First-principles data

Q: What does GGA-PBEsol give for ordered Cs0.5K2.5As in #156 (on the lattice of CsK5P2) (remark: doubtful: the gap is so narrow that the bands may be crossed or inverted)?
A: The theoretical smallest direct gap is 0.348 eV.

Q: What does LDA give for C36H32O4 in #2 (at 3 GPa)?
A: The theoretical smallest direct gap is 3.129 eV.

Q: What does GW (G0W0 from r²SCAN) give for B-tantalum pentoxide in #15 (+1.5% biaxial strain in the (001) plane, other dimensions held)?
A: The theoretical smallest direct gap is 4.705 eV.
Measurements on unstrained Ta2O5 (Amm2) find a band gap of 4.0 eV (powder, diffuse reflectance).

Task: estimate the PBEsol0 result for SiO2 (silica) in #14.
Answer: theoretical smallest direct gap 8.213 eV
Experimentally, SiO2 (P42/mnm) has an optical gap of 8.75 eV (single crystal, 290 K, optical absorption threshold).

Q: What does GW (G0W0 from PBEsol) give for Th3P4-type hafnium(IV) nitride?
A: The theoretical smallest direct gap is 1.698 eV.
In experiments on it, the band gap is 1.8 eV (cubic Th3P4 type, nearly direct; spectroscopy combined with theory, soft X-ray spectroscopy).

Task: estimate the PBEsol+SOC result for C16Co2F24S8 in #2.
Answer: theoretical smallest direct gap 0.624 eV

Q: What does HSE06+D3 give for C6H10INPbS2 in #2?
A: The theoretical smallest direct gap is 3.877 eV and the hole mass (harmonic mean over directions) is 2.060 m_e.

Q: What does evGW@r²SCAN give for okayamalite (Ca2B2SiO7)?
A: The theoretical smallest direct gap is 9.506 eV.